First-principles data

| formula | symmetry | system | theory | remark | εs | experiment |
|---|---|---|---|---|---|---|
| wolframite-type magnesium molybdate | - | - | DFT-PBEsol | - | 15.0 | MgMoO4 (C2/m): static permittivity 7.07 (ceramic, at microwave frequency) |
| NaLiTa2O6 | R3 | 1 + 1 superlattice | DFT-PBEsol | - | 48.0 | - |
| AlGaN4Sc2 | Pm, no. 6 | 1 + 1 superlattice | DFT-PBEsol | - | 12.9 | - |
| AlN | F-43m | - | DFT-PBEsol | - | 8.5 | AlN (F-43m): static permittivity 8.07 (film, from the ellipsometric dielectric function) |
| BrClK2 | P4/mmm, no. 123 | 1 + 1 superlattice | AM05 | - | 6.4 | - |
| B1 potassium bromide | - | - | r²SCAN+D4 | - | 4.7 | static permittivity 4.78 (NaCl structure) |
| Al2K2S3Se | Cm, no. 8 | - | DFT-PBEsol | - | 11.2 | - |
| HfAuGa | F-43m | - | DFT-PBEsol | doubtful | 23.1 | - |